DFT results

formula & symmetry & system & method & calculated energy gap [eV] & expt. \\
\hline
rhombohedral SnZnO₂ & R-3m & - & LDA & 0.43 & - \\
Ga5AlAs6 & Cm & - & revPBE+D3 & 0.59 & - \\
monoclinic In₃Ga₂AlN₆ & Cm & -1% [001] uniaxial strain & PBE & 0.60 & - \\
cubic NiPdRh₄S₈ & F-43m & 1.5 GPa & PBE & 0.00 & - \\
cubic CaCl₂ & Fm-3m & (001) biaxial strain, ε = +1% & GLLB-SC & 8.40 & unstrained CaCl2 (Pnnm): band gap 10.5 eV (single crystal, XPS and quantum yield) \\
FeBrCl & - & two-dimensional crystal & PBEsol & 0.00 & - \\
trigonal Ga₂AlN₃ & P3m1 & +2.4% [11-20] uniaxial strain & HSE06@PBE & 3.83 & Ga2AlN3 (alloy, P63mc): band gap 4.09 eV (film, photoluminescence peak) \\
orthorhombic CdZnSiTe₄ & Aem2 & - & PBE & 1.42 & - \\
trigonal Ga₄Se₃S & P3m1 & - & PBEsol0 & 2.26 & - \\
rhombohedral YSc₃AlN₅ & R3m & - & r²SCAN & 0.51 & - \\
Sr3Hg3As2P & P-6 & - & r²SCAN & 0.00 & - \\
tetragonal Zn₂SeS & P-4m2 & (001) biaxial strain, ε = -1% & GW (G0W0@PBE) & 2.69 & - \\